First-principles data

SevenNet-0 (machine-learned potential) run on calcium zinc antimonide (CaZn2Sb2) [P-3m1, no. 164] finished: volume = 26.3 Å³/atom; vs measured: volume 25.50 Å³/atom (diffraction)
GGA-PBE run on Tl3NbSe4 [I-43m] finished: volume = 32.5 Å³/atom
r2SCAN+D4 run on zinc telluride (ZnTe) [F-43m, no. 216] finished: volume = 28.2 Å³/atom; vs measured: volume 28.22 Å³/atom (diffraction)
PW91 run on AlGa3P3Sb [Pmm2, no. 25] finished: volume = 22.8 Å³/atom
PET-OMat-S (machine-learned potential) run on CoNiAl2 intermetallic [Pmm2, no. 25] finished: volume = 12.4 Å³/atom
r2SCAN+D3(BJ) run on VMo3S8 [Pm] finished: volume = 17.8 Å³/atom
GGA-PBE run on CaHfNP [R3m, no. 160] finished: volume = 16.7 Å³/atom
GGA-PBE run on Li4Ga2AlInO8 [C2] finished: volume = 11.9 Å³/atom
PET-OMat-S (machine-learned potential) run on CoCu intermetallic [P6_3/mmc, no. 194] finished: volume = 11.3 Å³/atom
MACE-MPA-0 (machine-learned potential) run on hafnium titanium niobium oxide (Hf2TiNbO8) [I-4m2, no. 119] finished: volume = 10.5 Å³/atom
PET-MAD-S 1.6 (machine-learned potential) run on CsK4 intermetallic [C2/m, no. 12] finished: volume = 81.9 Å³/atom
GGA-PBEsol run on MnP-type NiSi [Pnma] finished: volume = 11.8 Å³/atom; vs measured: volume 12.15 Å³/atom (diffraction)
PET-OMat-S (machine-learned potential) run on Ti3Cu2Al intermetallic [Pmmn, no. 59] finished: volume = 15.1 Å³/atom
GGA-PBE run on Sn3Bi2 [P-3m1] finished: volume = 34.0 Å³/atom
PET-MAD-S 1.6 (machine-learned potential) run on NbPSe [C2/m, no. 12] finished: volume = 17.4 Å³/atom; vs measured: NbPSe (Immm): volume 17.15 Å³/atom (diffraction)
PET-OMat-S (machine-learned potential) run on lithium carbide (LiC6) [P6/mmm, no. 191] finished: volume = 8.7 Å³/atom
GGA-PBE run on rock-salt columbium carbide [Fm-3m, no. 225] finished: volume = 11.2 Å³/atom; vs measured: volume 11.16 Å³/atom (diffraction)
PBE+D3(BJ) run on copper tin oxide (CuSnO2) [P4mm, no. 99] finished: volume = 15.1 Å³/atom
r²SCAN run on Ti4GaAl3 intermetallic [Pmmm, no. 47] finished: volume = 15.9 Å³/atom
SevenNet-l3i5 (machine-learned potential) run on face-centered cubic gold finished: volume = 18.1 Å³/atom; vs measured: volume 16.96 Å³/atom (diffraction)
PET-MAD-S 1.6 (machine-learned potential) run on zirconium titanium silicide (ZrTiSi2) [Pmn2_1, no. 31] finished: volume = 16.3 Å³/atom
LDA run on rutile titanium(IV) oxide finished: volume = 10.1 Å³/atom; vs measured: volume 10.39 Å³/atom (300 K, diffraction)
PET-OMAD-S (machine-learned potential) run on Pd3AgCu2Sn2 [Pm] finished: volume = 15.5 Å³/atom
PBE+D3(BJ) run on zirconium chloride (ZrCl4) [P2/c, no. 13] (remark: doubtful) finished: volume = 27.8 Å³/atom; vs measured: volume 27.82 Å³/atom (diffraction)
PBE+D3(BJ) run on P2Sb [P2_1/m, no. 11] finished: volume = 19.7 Å³/atom
GGA-PBEsol run on Al3InN4 [P63mc] finished: volume = 11.6 Å³/atom
MACE-MPA-0 (machine-learned potential) run on B3N2P [Cm, no. 8] (remark: doubtful) finished: volume = 10.3 Å³/atom
r²SCAN run on LHO pyrochlore finished: volume = 14.2 Å³/atom
GGA-PBEsol run on chromium copper carbide (Cr3CuC) [Pm-3m, no. 221] finished: volume = 10.7 Å³/atom
PET-OMat-S (machine-learned potential) run on magnesium manganese aluminum arsenide (MgMn6Al3As3) [P-6m2, no. 187] finished: volume = 14.4 Å³/atom
r²SCAN run on C3GeSi5Sn [Cm, no. 8] finished: volume = 14.9 Å³/atom
rev-vdW-DF2 run on zinc(II) chloride (ZnCl2) [R-3m, no. 166] finished: volume = 21.2 Å³/atom; vs measured: ZnCl2 (P21/c): volume 25.10 Å³/atom (diffraction)